When cubic TiMo3 (space group Fm-3m, cubic) is calculated with r2SCAN, the volume per atom is 15.6 A^3/atom. When Mg3BN3 (space group P63/mmc) is calculated with HSE06, the volume per atom is 12.4 A^3/atom. As measured, it has a volume of 12.46 Å³/atom (diffraction). We ran LDA on triclinic MgBi4O8 (space group P-1, triclinic) (under biaxial strain of +2% in the (001) plane) and found that its volume per atom is 15.1 A^3/atom. When monoclinic MgCd2SeTe2 (space group Cm, monoclinic) (external pressure of 2 GPa) is calculated with r2SCAN-L, the volume per atom is 31.1 A^3/atom.